We ran HSE06 hybrid DFT on FePtCu2 (I-4m2) (remark: doubtful: it includes the strain energy of another functional's geometry) and found that its energy of formation is -0.20 eV per atom.
When Nb3Ag (P4/nmm) is calculated with PET-OMat-S (machine-learned potential), the energy of formation is 0.09 eV per atom.
We ran r²SCAN+rVV10 on MoSeTe (C2/m) and found that its energy of formation is -0.30 eV per atom.
We ran HSE06 hybrid DFT on Cd6SSe4Te (P3m1) (remark: doubtful: it includes the strain energy of another functional's geometry) and found that its energy of formation is -0.55 eV per atom.
When GeSi2C2Sn (I-4m2) is calculated with DFT (PBEsol), the energy of formation is 0.44 eV per atom.
When KBa2O6I (R-3) is calculated with rSCAN (remark: doubtful: it includes the strain energy of another functional's geometry), the energy of formation is -1.81 eV per atom.
We ran r2SCAN meta-GGA on Ca2MnBiO6 (C2/m) and found that its energy of formation is -2.26 eV per atom.
When Ca2Ir3Si (R-3m) is calculated with rMS-RPBEl, the energy of formation is -0.49 eV per atom.
We ran DFT (PBEsol) on famatinite-type Cu3SbSe4 and found that its energy of formation is -0.16 eV per atom. Experimentally, it has a formation enthalpy of -178.6 kJ/mol (powder, 298 K, EMF).
When CuClI (P1) (P1 atomic arrangement with 50% mixed pairs) is calculated with r2SCAN meta-GGA (remark: doubtful: it includes the strain energy of another functional's geometry), the energy of formation is -0.49 eV per atom.
When Cs2YbBrCl3 (Cmcm) is calculated with MACE-MPA-0 (machine-learned potential), the energy of formation is -2.31 eV per atom.
When Mn4Fe2InGa (Pmmm) is calculated with r2SCAN meta-GGA (remark: doubtful: it includes the strain energy of another functional's geometry), the energy of formation is 0.11 eV per atom.
We ran SevenNet-0 (machine-learned potential) on Cs3RbGa4H4 (Pm) and found that its energy of formation is -0.30 eV per atom.
When RbGaP (C2/m) is calculated with r2SCAN meta-GGA, the energy of formation is -0.50 eV per atom.
We ran r2SCAN meta-GGA on La3YAu4Sn4 (C2/m) and found that its energy of formation is -0.91 eV per atom.
When C16H12N8O2 (P-1) is calculated with rVV10, the energy of formation is -0.06 eV per atom.